Mg2Y2Ag3Au (space group I4mm) | PET-OMAD-S (machine-learned potential) | K_0 68 GPa
AlClBrI (space group #11) | rVV10 (remark: without LO-TO splitting) | top zone-centre optical mode 516 cm-1
MgCd4SeTe4 (space group #44) | B3PW91 | computed E_g^dir 1.968 eV
tetragonal zircon BiVO4 (space group I41/amd), +1.5% uniaxial strain along [001] | DFT-PBEsol (remark: without LO-TO splitting) | top zone-centre optical mode 858 cm-1; vs experiment: unstrained BiVO4 (I41/amd): highest zone-centre phonon = 858 cm⁻¹ (Raman)
Cu3Sn (space group #194) | OFR2 | volume per atom 13.9 A^3/atom; vs experiment: Cu3Sn (Cmcm): volume = 14.29 Å³/atom (293 K, diffraction)
Na2Ga2SSe3 (space group C2) | SevenNet-0 (machine-learned potential) | ΔH_f -0.88 eV atom⁻¹
TiHf3SSe7 (space group P3m1) | DFT (LDA) | volume per atom 22.0 A^3/atom
ScFeCo2C (space group P4/mmm) | DFT-r2SCAN | electronic density of states near the Fermi level (within about 0.4 eV) 0.524 states/eV per atom | electron spin polarization in an energy window around E_F 11.43 % | largest on-site spin moment 1.064 Bohr magnetons
ScAgF4 (space group P4/mmm) | DFT-PBEsol | frequency of the lowest Γ-point optical mode (negative values denote imaginary frequencies) 71.05 cm-1 | average high-frequency dielectric constant 3.150 | zero-frequency electronic refractive index (directional average) 1.775 | birefringence (n_e − n_o) 0.024
Zr2AgSi (space group #123) | DFT-PBEsol | second-order elastic constant C44 65.72 GPa | isotropically averaged Drude plasma energy 4.686 eV | unscreened plasma energy in the basal plane 5.339 eV | ħω_p,c 2.974 eV | ⟨ρλ⟩ (orientational average) 10.76 10⁻¹⁶ Ω m² | ρλ perpendicular to the c-axis 8.360 10⁻¹⁶ Ω m²
V4ZnGeC2 (space group P-6m2) | PET-OMAD-S (machine-learned potential) | frequency of the lowest Γ-point optical mode (negative values denote imaginary frequencies) 98.84 cm-1
HfZrZnGa (space group F222) | r2SCAN+SOC | volume per atom 18.1 A^3/atom
Na2LiTaS4 (space group #111), uniaxial [100] strain of +2%, laterally clamped | DFT-r2SCAN (remark: without LO-TO splitting) | top zone-centre optical mode 442 cm-1
ZrRuCoAl (space group F-43m) | PET-OMat-S (machine-learned potential) | frequency of the lowest Γ-point optical mode (negative values denote imaginary frequencies) 210.2 cm-1
InGa5BP7 (space group #160) | DFT-PBEsol | K_0 86 GPa
LiHfIrSn (space group #216) | PET-OMat-S (machine-learned potential) | Hill shear modulus 73.46 GPa | polycrystalline Young's modulus (Hill) 188.4 GPa | second-order elastic constant C11 207.2 GPa | second-order elastic constant C12 112.8 GPa | second-order elastic constant C44 98.85 GPa | ν_H 0.282
β1-Cu3Al | DFT (LDA) | volume per atom 11.6 A^3/atom
CV2 (space group #164) | DFT (LDA) | volume per atom 10.3 A^3/atom; vs experiment: CV2 (Pbcn): volume = 10.99 Å³/atom (diffraction)
Ba2Sr3Pd (space group #71) | DFT-r2SCAN | a 4.502 angstrom | unit-cell edge length b 6.046 angstrom | lattice constant c 22.52 angstrom | theoretical density 3.489 g/cm^3 | average nearest-neighbor distance 3.489 angstrom | distance from barium to the closest atom in its first coordination shell 4.400 angstrom
ordered In0.5Al0.5Te (space group #9) | DFT-PBEsol | Debye temperature from elastic constants 177.6 K
hafnium orthosilicate (HfSiO4) (space group #186), lattice parameters set to TiSiO4 values | DFT-r2SCAN | average nearest-neighbor distance 1.613 angstrom | average of the 4 shortest interatomic distances from the Hf site 1.855 angstrom
LaPd2Ga (space group P63/mmc) | r2SCAN+D3(BJ)-ATM | volume per atom 20.3 A^3/atom
Ca2CdO3 (space group #164) | DD-RSH-CAM | computed VBM–CBM gap 5.21 eV
TaPtCu4 (space group #216) | DFT-HSE06 (remark: without LO-TO splitting) | top zone-centre optical mode 377 cm-1
Sn3S2Se4 (space group #156) | r2SCAN+D3(BJ) | direction-averaged hole mass m_h (harmonic mean) 0.603 m0
ordered Si0.5Sn0.5 (space group #51), +3.6% equibiaxial strain in (001) | PET-OMAD-S (machine-learned potential) | strain energy per atom 15.42 meV per atom | avg. in-plane stress (+ = tension) 2.620 GPa
wurtz-stannite AgCd2GaSe4 | DFT-PBEsol | volume per atom 26.2 A^3/atom
BeMg3S4 (space group Cm) | DFT-r2SCAN | ΔH_f -1.50 eV atom⁻¹
V3MoRu2 (space group #123) | DFT-PBEsol | ρλ perpendicular to the c-axis 9.388 10⁻¹⁶ Ω m² | c-axis resistivity–mean free path product 13.71 10⁻¹⁶ Ω m² | ν_H 0.319 | longitudinal acoustic velocity (polycrystalline average) 6.639 km s⁻¹ | transverse elastic wave velocity in the polycrystal 3.421 km s⁻¹ | Debye temperature from elastic constants 480.0 K
NaAgS (space group #187) | MACE-MPA-0 (machine-learned potential) | frequency of the lowest Γ-point optical mode (negative values denote imaginary frequencies) 79.58 cm-1
Mn2GeSe4 (space group #65), lattice parameters set to Mn2SnSe4 values | DFT-r2SCAN | net magnetization 0.00 Bohr magnetons per atom
Pb6ZnSe7 (space group #139) | DFT-HSE06 | computed VBM–CBM gap 1.09 eV